L12 Fe₃Pt was studied in revTPSS, where its m_spin(Fe) equals 2.76 Bohr magnetons and its m_spin(Pt) equals 0.40 Bohr magnetons. As measured, Fe3Pt (Pm-3m) has an ordered moment of 2.7 μB (for Fe) and an ordered moment of 0.5 μB (Cu3Au type, for Pt, 4.2 K, atomically ordered).
Within optB86b-vdW, B2 Fe2 O5 in #2 is found to have a m_spin(Fe) of 3.36 Bohr magnetons.
L10 FePt was studied in revTPSS, where its m_spin(Fe) equals 2.99 Bohr magnetons and its m_spin(Pt) equals 0.37 Bohr magnetons. In the lab, it shows an ordered moment of 2.8 μB (for Fe, by neutron diffraction, on a bulk sample).
inverse Heusler Fe₂CoSi in #216 was studied in BEEF-vdW, where its m_spin(Fe) equals 2.70 Bohr magnetons and its m_spin(Co) equals 1.08 Bohr magnetons.
brunogeierite (Fe₂GeO₄) was studied in r2SCAN meta-GGA, where its m_spin(Fe) equals 3.46 Bohr magnetons. In the lab, it shows an ordered moment of 3 μB (for Fe, give or take 0.1, in a non-coplanar order with six propagation vectors, by neutron diffraction, on a single crystal).
orthorhombic ErFeO₃ was studied in revPBE+D3 (remark: 4f moments left out), where its m_spin(Fe) equals 3.54 Bohr magnetons. In the lab, ErFeO3 (Pnma) shows an ordered moment of 4.62 μB (orthorhombic perovskite, powder, for Fe, neutron diffraction).
Within r2SCAN+D3, BaFeSi4O10 in P4/ncc (remark: D3 may have made this false) is found to have a m_spin(Fe) of 3.42 Bohr magnetons.
Within r2SCAN+D4, gupeiite (Fe₃Si) is found to have a m_spin(Fe) of 2.64 Bohr magnetons. When Fe3Si (Fm-3m) is measured, the ordered moment is 2.3 μB (DO3, for Fe, B site, neutron diffraction).
Within rVV10, bcc Fe in #229 is found to have a m_spin(Fe) of 2.18 Bohr magnetons. As measured, Fe (Im-3m) has an ordered moment of 2.175 μB (α, for Fe, 300 K, spin moment).
orthorhombic LaFeO₃ was studied in revPBE, where its m_spin(Fe) equals 3.61 Bohr magnetons. As measured, it has an ordered moment of 4.65 μB (for Fe, 43 K, neutron powder diffraction).
inverse spinel MgFe₂O₄ in #74 was studied in B3LYP, where its m_spin(Fe) equals 3.92 Bohr magnetons. In experiments on MgFe2O4 (spinel, Fd-3m), the ordered moment is 2.48 μB (for Fe, Fe3+ on octahedral B site, 14 mol% Mg on A sites, neutron diffraction).
Fe2CoGa in F-43m was studied in vdW-DF-cx, where its m_spin(Fe) equals 2.56 Bohr magnetons and its m_spin(Co) equals 1.06 Bohr magnetons.
Ba2 Bi1 Fe1 S5 in #62 was studied in PBE+U, where its m_spin(Fe) equals 3.51 Bohr magnetons. Experimentally, it has an ordered moment of 3.78 μB (orthorhombic Pnma, for Fe, neutron powder diffraction).
Within AM05, Pb4FeSb6S14 in P21/c is found to have a m_spin(Fe) of 0.00 Bohr magnetons.
Fe2 Ga1 Mn1 in #225 was studied in revTPSS, where its m_spin(Fe) equals 0.00 Bohr magnetons and its m_spin(Mn) equals 2.21 Bohr magnetons.
Within DFT (PBE), LaFe4Sb12 in Im-3 is found to have a m_spin(Fe) of 0.33 Bohr magnetons.
Within PBE+U, B1 Fe1 O4 Pb1 in #62 is found to have a m_spin(Fe) of 3.85 Bohr magnetons.
ilmenite FeTiO3 in R-3 was studied in MS2, where its m_spin(Fe) equals 0.00 Bohr magnetons. In experiments on it, the ordered moment is 4 μB (for Fe, approximate, neutron diffraction).
Within rVV10, double perovskite Cs₂NaFeCl₆ is found to have a m_spin(Fe) of 3.83 Bohr magnetons. Measurements on it find an ordered moment of 3.4 μB (for Fe, 1.5 K, neutron powder diffraction).
Fe2P in P-62m was studied in vdW-DF-cx, where its m_spin(Fe) equals 1.78 Bohr magnetons. Experimentally, it has an ordered moment of 0.92 μB (single crystal, for Fe, 77 K, polarized neutron diffraction at liquid-nitrogen temperature).
Within DFT (PBE), FeSO4 in Pnma is found to have a m_spin(Fe) of 3.31 Bohr magnetons. Experiment gives FeSO4 (orthorhombic, Cmcm) an ordered moment of 4.1 μB (for Fe, 4.2 K).
isoferroplatinum (FePt₃) was studied in B3LYP, where its m_spin(Fe) equals 3.73 Bohr magnetons and its m_spin(Pt) equals 0.55 Bohr magnetons. As measured, it has an ordered moment of 3.3 μB (for Fe).
Within r2SCAN+D3, chalcopyrite CuFeS₂ (remark: D3 may have made this false) is found to have a m_spin(Fe) of 3.33 Bohr magnetons. Experiment gives it an ordered moment of 3.9 μB (chalcopyrite, for Fe).
Within DFT (PBEsol), CuFeSe2 in P-42m is found to have a m_spin(Fe) of 2.49 Bohr magnetons.
Within B3LYP, siderite (FeCO₃) in #167 is found to have a m_spin(Fe) of 3.48 Bohr magnetons. In experiments on FeCO3 (R-3c), the ordered moment is 5 μB (calcite type, for Fe, neutron diffraction).
Within revPBE+D3, FeGe2 in I4/mcm is found to have a m_spin(Fe) of 1.33 Bohr magnetons. As measured, FeGe2 (I4/mcm) has an ordered moment of 1 μB (for Fe, 4.2 K, approximate).
L12 FePd₃ was studied in LAK, where its m_spin(Fe) equals 3.66 Bohr magnetons and its m_spin(Pd) equals 0.37 Bohr magnetons. Experimentally, it has an ordered moment of 3 μB (for Fe, neutron diffraction) and an ordered moment of 0.47 μB (for Pd, neutron diffraction).
Within BLYP, wolframite-type FeWO₄ is found to have a m_spin(Fe) of 3.33 Bohr magnetons. In the lab, it shows an ordered moment of 4.75 μB (for Fe, 30 K, neutron powder diffraction).
berthierite (FeSb2S4) in Pnma was studied in PBE0, where its m_spin(Fe) equals 3.55 Bohr magnetons.
Within rev-vdW-DF2, Al1 Fe1 in #221 is found to have a m_spin(Fe) of 0.70 Bohr magnetons. As measured, it has an ordered moment of 0 μB (for Fe).
β-FeB in Pnma was studied in DFT (PBEsol), where its m_spin(Fe) equals 1.13 Bohr magnetons. Experimentally, FeB (Pnma) has an ordered moment of 1.1 μB (for Fe, 4 K, magnetisation).
chalcopyrite AgFeSe2 in I-42d was studied in r2SCAN+D4, where its m_spin(Fe) equals 3.43 Bohr magnetons.